First-principles data

According to BLYP, Cs2AgF4 in Cmce has a volume per atom of 24 Å³/atom. When Cs2AgF4 (I4/mmm) is measured, the volume is 21.27 Å³/atom (diffraction). At the RPBE level, chalcopyrite CdSnAs₂ shows a volume per atom of 30 Å³/atom. At the RPBE level, antiferroelectric orthorhombic NaNbO₃ in Pbcm shows a volume per atom of 13 Å³/atom. Experimentally, NaNbO3 (Pbcm) has a volume of 11.88 Å³/atom (diffraction). According to rev-vdW-DF2, spinel CdCr2O4 in Fd-3m has a volume per atom of 11 Å³/atom. When it is measured, the volume is 11.34 Å³/atom (diffraction). According to PBE0, Ca₃Cr₂Si₃O₁₂ garnet has a volume per atom of 11 Å³/atom. In the lab, it shows a volume of 10.79 Å³/atom (diffraction). According to AM05, γ-CuBr has a volume per atom of 22 Å³/atom. Experimentally, CuBr (F-43m) has a volume of 23.09 Å³/atom (diffraction). According to DFT-LDA, 1T-TiS₂ has a volume per atom of 17 Å³/atom. Measurements on it find a volume of 19.14 Å³/atom (diffraction). At the r2SCAN0 level, B₄C in Cm shows a volume per atom of 7 Å³/atom.